With SOGGA, we obtain for LiAgSb$_{2}$O$_{4}$ [No. 6] a Debye temperature from elastic wave velocities of 219.9 K.
Calculations on CdAlCl$_{4}$ [No. 2] with HSE06+D3 yield a conduction-band effective mass of 0.74 mₑ.
With DFT-r2SCAN, we obtain for Cs$_{2}$OsZnC$_{6}$N$_{6}$ [No. 225] a lattice parameter a of 10.62 angstrom.
With PBEsol+D3(BJ), we obtain for the (100) surface plane of LaAuAgGe$_{2}$ [No. 119] (8.7 Å film) (remark: doubtful: it includes the strain energy of another functional's geometry) a surface energy of 1.7 J/m^2.
With DFT-r2SCAN, we obtain for an As dopant on a S site (As$_\text{S}$) in Ba$_{2}$SH$_{2}$ [No. 164] (1 in 6) a total magnetic moment per cell of 1 μ_B.
Calculations on Pt$_{4}$Ni [No. 87] with EAM (force field) yield a cell volume per atom of 14 Å³/atom.
With DFT-HSE06, we obtain for a neutral Ag vacancy (site 2 of 5) in Ag5CuSn2 [Fmm2] (32-atom cell, from the pure elements) (remark: doubtful: it includes the strain energy of another functional's geometry) a defect formation enthalpy ΔH$_{f}$ of 0.5 eV.
With DFT-r2SCAN, we obtain for a Bi dopant on a S site (Bi$_\text{S}$) in Na$_{2}$HSI [No. 2] (1 in 6) (remark: doubtful: the result may have an error that comes from the set-up or the analysis) a max. atomic spin moment m$_{s}$ of 0.056 μ_B.
Experimentally, NbB (Cmcm) has a volume of 11.39 Å³/atom (diffraction). Calculations on CrB-type NbB [Cmcm] with PET-MAD-S 1.6 (machine-learned potential) yield a cell volume per atom of 11 Å³/atom.
With DFT-r2SCAN, we obtain for a neutral Cl vacancy in KHClI [Pm] (32-atom cell) a total magnetic moment per cell of 1 μ_B and a max. atomic spin moment m$_{s}$ of 0.621 μ_B.
With PET-OMAD-S+D3(BJ) (machine-learned potential), we obtain for a neutral S vacancy defect (Vac$_\text{S}$) (site 1 of 2) in ordered SnS$_{0.5}$Se$_{1.5}$ [No. 156] (36-atom cell, from the pure elements) (remark: doubtful: it relaxed to a cell whose proportions differ from the given one's by over 8%) a defect formation enthalpy ΔH$_{f}$ of 1.7 eV.
With HISS, we obtain for the (001) surface of HfTi2GeO8 [Immm] (9.8 Å film) an ionization potential of 8.8 eV.
Calculations on Zn$_{2}$WO$_{4}$ [No. 15] with DFT-PBEsol yield a lowest optical-branch frequency at the BZ center (negative for an imaginary mode) of 68.06 cm-1.
With DFT-r2SCAN, we obtain for Cu substituting for Zn (site 2 of 2) in CdHgZn2Se4 [P1] (1 in 8) a calculated widest gap in the density of states around E$_{F}$ of 0.693 eV and a calculated energy gap between occupied and unoccupied states of 0.000 eV.
Calculations on ordered Hf$_{0.6}$Zr$_{0.4}$SSe [No. 8] with PET-OMAD-S+D3(BJ) (machine-learned potential) yield an incompressibility of 45 GPa.
With DFT-PBEsol, we obtain for a neutral Fe-on-Ir antisite defect (Fe$_\text{Ir}$) in Fe$_{7}$Ir [No. 139] (32-atom cell) a density of states within about 0.4 eV of the Fermi energy of 0.902 states/eV per atom, a spin polarisation near the Fermi level of 22.94 %, a total magnetic moment per cell of 69.59 μ_B and a max. atomic spin moment m$_{s}$ of 2.472 μ_B.
With AM05, we obtain for Ga$_{24}$Al$_{8}$AsN$_{27}$P$_{4}$ [No. 156] a density of states within about 0.4 eV of the Fermi energy of 0.045 states/eV per atom.
With HSE06+D3(BJ), we obtain for ZrTeHI [No. 160] a calculated bandgap energy of 1.9 eV.
Calculations on an Al dopant on a Ga site (Al$_\text{Ga}$) (site 1 of 2) in BaGa$_{4}$O$_{7}$ [No. 31] (1 in 16) with DFT-HSE06 yield a substitution energy of -3.0 eV.
With DFT (LDA), we obtain for Ca2RuH6 [Fm-3m] a Voigt–Reuss–Hill shear modulus of 46.42 GPa, a modulus of elasticity (Hill average) of 112.9 GPa, a single-crystal elastic constant C11 of 137.0 GPa, a single-crystal elastic constant C12 of 31.05 GPa, a single-crystal elastic constant C44 of 42.49 GPa and a Hill-averaged Poisson ratio of 0.216.
Calculations on a N dopant on an O site (N$_\text{O}$) (site 1 of 4) in ordered Mg$_{0.25}$Zn$_{0.75}$O [No. 26] (12.5% N) with BEEF-vdW yield a total magnetic moment per cell of 1 μ_B and a max. atomic spin moment m$_{s}$ of 0.510 μ_B.
Calculations on a Sb dopant on a Sc site (Sb$_\text{Sc}$) (15-fold site) in Sc$_{5}$Si$_{3}$ [No. 193] (1 in 20) with DFT-HSE06 (remark: doubtful: it includes the strain energy of another functional's geometry) yield a substitution energy of 1.9 eV.
With DFT-r2SCAN, we obtain for a neutral Te-on-Cr antisite defect (Te$_\text{Cr}$) in MnCr$_{2}$TeO$_{8}$ [No. 65] (24-atom cell, from the pure elements) (remark: not the ground state; doubtful: it includes the strain energy of another functional's geometry) a defect formation enthalpy ΔH$_{f}$ of 5.6 eV.
Calculations on a Se dopant on a Cl site (Se$_\text{Cl}$) (site 2 of 3) in MoSCl$_{3}$ [No. 2] (1 in 24) with r2SCAN+D3(BJ) yield a lattice parameter a of 6.403 angstrom, a b of 8.776 angstrom, a unit-cell parameter c of 9.641 angstrom, an avg. dopant–NN distance (2 neighbors) of 2.455 angstrom and a volume change per atom of -0.034 %.